Calculated properties

When Ca substituting for Y in Mg3Y3PdGa2 in P31m (1 in 9) is calculated with hybrid DFT (HSE06), the substitution energy is 0.9 eV.
We ran hybrid DFT (HSE06) on Zr3NbFe4P4 in Pm and found that its formation energy is -0.7 eV per atom.
We ran DFT (LDA) on SrAg2S2(0001) surface in P-3m1 (film thickness 13.8 Å) (remark: doubtful: it includes the strain energy of another functional's geometry) and found that its surface energy is 0.5 J/m².
When CuI2Br in P21/m is calculated with DFT (PBEsol), the mean electron effective mass is 1.93 electron masses.
When MgSn3PbSe5 in Cm is calculated with DFT (r2SCAN) (remark: doubtful: the gap is so narrow that the bands may be inverted), the mean electron effective mass is 0.23 electron masses.
When Cu8Sn(100) surface in I4/mmm (film thickness 7.8 Å) is calculated with hybrid DFT (HSE06), the work function is 4.4 eV.
When P substituting for N in a sheet of HfNAt (1 in 8) is calculated with DFT (r2SCAN), the lattice constant a is 3.762 Å, the lattice constant b is 4.280 Å, the height between the outermost atoms is 6.457 Å, the mean distance from the doped site to its 4 nearest neighbours is 2.479 Å and the change in area per atom is 3.931 %.
When TiNbAl6(010) surface in C2/m (film thickness 9.5 Å) is calculated with DFT (r2SCAN), the surface energy is 2.1 J/m².
When neutral Va_S (site 1 of 8) in ordered Cd0.75Hg0.25S in P1 (32-atom simulation cell, with respect to the elemental phases) is calculated with DFT (LDA) (remark: doubtful: it includes the strain energy of another functional's geometry), the formation energy is 2.9 eV.
When Y4CTe2 in C2/m is calculated with hybrid DFT (HSE06) (remark: doubtful: the average over energy may be far from the value at the Fermi level itself, and can even change the other way), the density of states within about 0.2 eV of the Fermi level is 0.359 states/eV per atom.
We ran DSH on neutral Va_Tl in Rb4TlF5 in I4 (40 atoms per supercell) (remark: doubtful) and found that its calculated widest gap near the Fermi level is 4.044 eV.
We ran DFT (r2SCAN) on Ba3Ga2 in C2/c and found that its shortest distance between two atoms is 2.532 Å.
When IrGe in Pnma is calculated with DFT (PBEsol), the volume is 15 Å³ per atom. As measured, IrGe (Pnma) has a volume of 15.37 Å³/atom (diffraction).
We ran vdW-DF2 on neutral S_Se (site 2 of 2) in ordered CdS0.4Se0.6 in C2 (40 atoms per supercell) and found that its calculated widest gap near the Fermi level is 0.512 eV and its calculated gap between filled and empty levels is 0.512 eV.
We ran PET-OMat-S (machine-learned potential) on AuAg2In in I4/mmm and found that its elastic constant C44 is 25.58 GPa and its Poisson's ratio (Hill average) is 0.392.
We ran DFT (PBEsol) on the (010) surface of Ba2CaTaO6 in C2/m (5.9 Å film) and found that its work function is 5.1 eV.